Na2B8O13 (No. 14) by r²SCANh => a-axis lattice constant 8.368 Å, b 17.757 Å, c-axis lattice parameter 6.491 Å, beta 97.54 °
CsCl-type NH4Cl (No. 215) by DFT (LDA) => a-axis lattice constant 3.705 Å
BaPd(IO3)4 (No. 1) by DFT (LDA) => a-axis lattice constant 5.571 Å, b 7.090 Å, c-axis lattice parameter 7.718 Å, angle between the b and c axes 105.63 °, beta 92.10 °, γ 113.16 °
Sr5Nb4O15 (P-3c1) by revPBE+D3 => a-axis lattice constant 5.678 Å, c-axis lattice parameter 22.944 Å; vs experimental value: a = 5.655 Å (powder X-ray diffraction)
InI (No. 63) by revTPSS => a-axis lattice constant 4.769 Å, b 12.535 Å, c-axis lattice parameter 4.772 Å; vs experimental value: a = 4.763, b = 12.781, c = 4.909 Å (diffraction, on the paper's own axes)
GdB6 (No. 221) by revPBE => a-axis lattice constant 4.135 Å; vs experimental value: a = 4.12 Å (D2_1 (CaB6 type))
CsBi3Se5 (No. 62) by BLYP => a-axis lattice constant 23.827 Å, b 4.340 Å, c-axis lattice parameter 12.907 Å; vs experimental value: a = 22.74, b = 4.171, c = 12.472 Å (293 K, diffraction, on the paper's own axes)
zinc blende HgTe by r²SCAN+D4 => a-axis lattice constant 6.543 Å; vs experimental value: a = 6.46 Å (sphalerite, 298 K)
Heusler Ru2HfSn (Fm-3m) by DFT-PBEsol => a-axis lattice constant 6.371 Å
rock salt BaTe by DFT-PBE => a-axis lattice constant 7.065 Å; vs experimental value: a = 6.99 Å (powder, X-ray diffraction)
Ca2N (No. 166) by vdW-DF2 => a-axis lattice constant 3.640 Å, c-axis lattice parameter 19.162 Å; vs experimental value: a = 3.638 Å (anti-CdCl2 type)
LaAuSb2 (No. 129) by r²SCANh => a-axis lattice constant 4.429 Å, c-axis lattice parameter 10.747 Å; vs experimental value: a = 4.434, c = 10.472 Å (tetragonal ZrCuSi2 type, powder XRD)
alpha-Na3SbS4 by r²SCAN+rVV10 => a-axis lattice constant 7.068 Å, c-axis lattice parameter 7.271 Å; vs experimental value: a = 7.163, c = 7.295 Å (tetragonal, synchrotron powder XRD)
AuCl3 (No. 14) by DFT-PBE (remark: it relaxed far from the starting structure) => a-axis lattice constant 7.077 Å, b 11.934 Å, c-axis lattice parameter 7.237 Å, beta 116.67 °; vs experimental value: a = 6.57, b = 11.04, c = 6.44 Å (X-ray cell quoted from Acta Cryst. 11, on the paper's own axes)
Ni3Sn-type LaAl3 (P63/mmc) by MS2 => a-axis lattice constant 6.648 Å, c-axis lattice parameter 4.578 Å; vs experimental value: a = 6.667, c = 4.616 Å (hexagonal, precipitate in Ti alloy)
NaAsS2 (No. 14) by DFT (r2SCAN) => a-axis lattice constant 5.861 Å, b 11.562 Å, c-axis lattice parameter 5.614 Å, beta 90.25 °
tetragonal spinel LiZnNbO4 (No. 95) by revPBE+D3 => a-axis lattice constant 6.081 Å, c-axis lattice parameter 8.356 Å; vs experimental value: a = 6.079, c = 8.401 Å (spinel-type, tetragonal, powder)
melilite-type Ca2ZnSi2O7 by DFT-PBE => a-axis lattice constant 7.895 Å, c-axis lattice parameter 5.056 Å; vs experimental value: a = 7.87, c = 5.01 Å (melilite, 298 K, X-ray diffraction)
TaFe2 (No. 194) by BLYP => a-axis lattice constant 4.833 Å, c-axis lattice parameter 7.986 Å; vs experimental value: a = 4.82 Å (hP12)
brucite (Mg(OH)2) by r²SCAN0 => a-axis lattice constant 3.123 Å, c-axis lattice parameter 4.671 Å; vs experimental value: a = 3.12, c = 4.73 Å (CdI2 type (C6))
cubic Li2S by vdW-DF3-opt2 => a-axis lattice constant 5.664 Å; vs experimental value: a = 5.7 Å (fluorite)
SmBiW2O9 (No. 62) by DFT-PBE => a-axis lattice constant 32.896 Å, b 5.736 Å, c-axis lattice parameter 4.029 Å; vs experimental value: a = 32.38, b = 5.664, c = 3.996 Å (293 K, diffraction, on the paper's own axes)
alpha-Na2B4O7 (No. 2) by B3LYP => a-axis lattice constant 6.597 Å, b 8.785 Å, c-axis lattice parameter 10.593 Å, angle between the b and c axes 93.22 °, beta 94.30 °, γ 90.84 °
MnGa4 (No. 229) by revPBE => a-axis lattice constant 5.637 Å; vs experimental value: a = 5.596 Å (cubic PtHg4 type, 300 K, powder X-ray diffraction)